How well do first-principles methods describe scheelite CeVO4?

Lattice constant c. In the lab it is 11.848 Å (X-ray diffraction). Calculations give 11.41 Å with DFT (PBEsol).

Lattice constant a. Measurements give 5.165 Å (X-ray diffraction). Calculations give 5.113 Å with DFT (PBEsol).